Task: estimate the HSE06 result for Ag3 In2 La1 in #194.
Answer: density of states within about 0.4 eV of the Fermi level 0.307 states/eV per atom

Q: What does HSE06 give for a Zn substitutional on Cd (ZnCd) in Cd1 Ge2 Y2 in #127 (1/6 substitution)?
A: The substitution energy is 0.13 eV.

Q: What does HSE06 give for the (100) facet of Ca1 Ga1 Ge1 Rh2 in #107 (4.2 Å thin film)?
A: The density of states within about 0.2 eV of the Fermi level is 0.570 states/eV per atom.

Q: What does SOGGA give for K2 Mg1 Sn1 Te4 in #121?
A: The bulk modulus is 20 GPa.

Q: What does r2SCAN give for Be substituting for Bi in La2BiO2 in I4/mmm (1 in 5)?
A: The lattice constant c is 13.92 Å, the mean distance from the doped site to its 20 nearest neighbours is 4.036 Å and the change in volume per atom is -0.227 %.

Q: What does r2SCAN give for a neutral N interstitial in PdNiGe in P4/nmm (24-atom cell, from the pure elements)?
A: The formation energy is 3.93 eV.

Q: What does r²SCAN+SOC give for the (10-10) facet of Cu1 Ge2 Pt3 Sc3 in #189 (11.4 Å thin film) (remark: doubtful: it includes the strain energy of another functional's geometry)?
A: The surface energy is 1.82 J/m².

Q: What does LDA give for In2 Mg1 Ru1 in #63?
A: The density of states within about 0.4 eV of the Fermi level is 0.452 states/eV per atom.

Q: What does r²SCAN+rVV10 give for a neutral Ti vacancy (VTi) in F5 Sr1 Ti1 in #15 (28-atom host supercell, chemical potentials taken from the elemental phases)?
A: The formation energy is 5.03 eV.

Q: What does r²SCAN+D3(BJ) give for a neutral F vacancy in BSF in P21/m (24-atom cell)?
A: The mean outward shift of the defect site's first shell of neighbours is 0.114 Å and the largest shift of a host atom is 0.115 Å.

Q: What does PET-OMAD-S (machine-learned potential) give for a neutral Sb vacancy (VSb) (site 3 of 3) in Al1 In5 Sb6 in #115 (24-atom host supercell, chemical potentials taken from the elemental phases)?
A: The formation energy is 2.20 eV.

Task: estimate the HSE06 result for the (100) facet of Cr1 Ta4 in #87 (10.8 Å thin film).
Answer: work function 4.02 eV

Task: estimate the MACE-MPA-0 (machine-learned potential) result for Li1 O1 in #62.
Answer: volume 8.8 Å³ per atom
In experiments on Li1 O1 (P63/mmc), the volume is 8.47 Å³/atom (diffraction).

Q: What does PBEsol+D3(BJ) give for As2 Cu1 In3 Te2 in #115?
A: The calculated gap between filled and empty levels is 0.000 eV.

Task: estimate the PET-OMAD-S (machine-learned potential) result for the (11-20) facet of Mo1 Nb1 W4 in #156 (4.5 Å thin film).
Answer: surface energy 3.09 J/m²

Q: What does r2SCAN give for a neutral Pd-on-Sr antisite (PdSr) in Ba1 Mg1 Pd1 Sr1 in #160 (28-atom host supercell, chemical potentials taken from the elemental phases)?
A: The formation energy is 0.61 eV.

Task: estimate the N12-SX result for the (100) facet of Al1 Ba1 Ga1 in #129 (8.9 Å thin film) (remark: doubtful: it includes the strain energy of another functional's geometry).
Answer: surface energy 0.84 J/m²

Q: What does PBEsol give for Cd1 Cl6 In1 Ti1 in #149?
A: The elastic constant C44 is 7.91 GPa, the largest spin moment on one atom is 0.805 μB, the Poisson's ratio (Hill average) is 0.337, the longitudinal speed of sound in a polycrystal is 2.951 km/s, the transverse speed of sound in a polycrystal is 1.462 km/s and the elastic Debye temperature is 161.6 K.

Q: What does rMS-RPBEl give for W substituting for Ti in L12 TiAl3 in Pm-3m (25% W)?
A: The density of states within about 0.4 eV of the Fermi level is 0.609 states/eV per atom.

Task: estimate the PBEsol result for the (100) facet of Ag2 Ni1 Zn5 in #139 (6.0 Å thin film).
Answer: work function 4.63 eV

Q: What does DD-r²SCANH give for a Ge substitutional on N (GeN) (site 2 of 2) in cubic Mg3N2 (1/16 substitution) (remark: doubtful)?
A: The calculated widest gap near the Fermi level is 1.582 eV.
Measurements on undoped Mg3N2 (anti-bixbyite, Ia-3) find a band gap of 2.8 eV.

Task: estimate the PBEsol result for Ag1 Au1 Cl2 Cs2 F4 in #69.
Answer: highest zone-centre vibration of the computed cell 510.3 cm⁻¹

Q: What does r²SCAN+SOC give for Al2 La3 Sn2 in #71 (remark: doubtful: it includes the strain energy of another functional's geometry)?
A: The formation energy is -0.75 eV per atom.

Task: estimate the r2SCAN result for a neutral Co vacancy (VCo) (next to 7 Co, 1 Cu and 4 Ni) in Co6 Cu1 Ni3 in #38 (30-atom host supercell, chemical potentials taken from the elemental phases).
Answer: formation energy 1.73 eV